{"formula": "Na6 O8 Sn1 W1", "sg": "P2", "case": "-1.2% biaxial strain in the (001) plane", "xc": "DFT (PBEsol)", "unit-cell edge length a [Å]": 5.385, "cell parameter along the b axis [Å]": 6.522, "c-axis length [Å]": 5.799, "D_calc [g/cc]": 4.911, "avg. NN distance r_NN [Å]": 2.080, "min. O–1NN distance [Å]": 1.845}
{"formula": "O6 Pb2 Sn1 Zr1", "sg": "Cm", "xc": "DFT (PBE)", "enthalpy of formation [eV per atom]": -2.0}
{"formula": "HfSiO4", "sg": "Cmmm", "case": "-1.2% biaxial strain in the (100) plane", "xc": "PET-MAD-S 1.6 (machine-learned potential)", "energy relative to the unstrained structure [meV/atom]": 5.181, "mean in-plane normal stress in the tension-positive convention [GPa]": -6.848}
{"formula": "HfMoN2", "sg": "P-3m1", "xc": "SevenNet-l3i5 (machine-learned potential)", "Hill-averaged shear modulus G_H [GPa]": 97.69, "polycrystalline Young's modulus (Hill) [GPa]": 268.1, "second-order elastic constant C11 [GPa]": 441.2, "second-order elastic constant C12 [GPa]": 260.8, "second-order elastic constant C13 [GPa]": 293.0, "second-order elastic constant C33 [GPa]": 633.6}
{"formula": "Ca2 Cl7 Cs3", "sg": "I4/mmm", "xc": "mBJ", "remark": "doubtful", "directionally averaged hole effective mass (harmonic mean) [m0]": 3.362}
{"formula": "Cu1 Mn1 Se1 Te1", "sg": "Fmm2", "xc": "DFT-LDA", "remark": "not the ground state; doubtful", "DOS near E_F (about ±0.4 eV) [states/eV per atom]": 0.729}
{"formula": "HfTiO4 (hafnium titanate)", "sg": "I-4m2", "case": "-2.4% biaxial strain in the (001) plane, other dimensions held", "xc": "DFT (PBEsol)", "avg. NN distance r_NN [Å]": 1.946, "min. Hf–1NN distance [Å]": 1.976, "distance from Hf to its farthest first-shell neighbor [Å]": 2.141}
{"formula": "Hf2 N6 Nb1 Ti3", "sg": "C2/m", "case": "-1% biaxial strain in the (001) plane", "xc": "PET-MAD-S 1.6 (machine-learned potential)", "energy relative to the unstrained structure [meV/atom]": 3.521, "mean in-plane normal stress in the tension-positive convention [GPa]": -5.489}
{"formula": "Bi2 Cl1 Sb1", "sg": "R-3m", "xc": "DFT (PBEsol)", "D_calc [g/cc]": 8.489, "avg. NN distance r_NN [Å]": 3.081, "unit-cell edge length a [Å]": 4.756, "c-axis length [Å]": 17.23, "mean distance between the bismuth site and the 6 closest atoms [Å]": 3.100}
{"formula": "Ca2 F2 O1", "sg": "Cmmm", "case": "at 4.5 GPa", "xc": "PBE+D3", "CBM effective mass [m0]": 0.65}
{"formula": "CuGaO2 (copper gallium oxide)", "sg": "P3m1", "case": "+1% biaxial strain in the (0001) plane", "xc": "PBE+D3(BJ)", "V/N [Å³/atom]": 12, "experiment": "unstrained CuGaO2 (R-3m): volume 11.32 Å³/atom (diffraction)"}
{"formula": "Pb1 S1 Sn1 Te1", "sg": "R3m", "case": "+2.4% biaxial strain in the (11-20) plane, other dimensions held", "xc": "PET-OMat-S (machine-learned potential)", "energy relative to the unstrained structure [meV/atom]": 7.045, "mean in-plane normal stress in the tension-positive convention [GPa]": 1.454}
{"formula": "Ir1 O5 W1", "sg": "Amm2", "xc": "DFT-LDA", "DOS near E_F (about ±0.2 eV) [states/eV per atom]": 0.251}
{"formula": "As2 La1 Ru3", "sg": "P6/mmm", "xc": "MACE-MPA-0 (machine-learned potential)", "Hill-averaged shear modulus G_H [GPa]": 73.67, "polycrystalline Young's modulus (Hill) [GPa]": 190.7, "second-order elastic constant C11 [GPa]": 238.1, "second-order elastic constant C12 [GPa]": 86.93, "second-order elastic constant C13 [GPa]": 109.2, "second-order elastic constant C33 [GPa]": 328.6}
{"formula": "As1 Nb4 P3", "sg": "C2", "xc": "DFT (PBEsol)", "remark": "doubtful", "DOS near E_F (about ±0.2 eV) [states/eV per atom]": 0.120}
{"formula": "CuAu-ordered InGaSb2", "sg": "P-4m2", "xc": "r2SCAN meta-GGA", "min. optical phonon freq. at Γ (imag. as negative) [1/cm]": 44.70}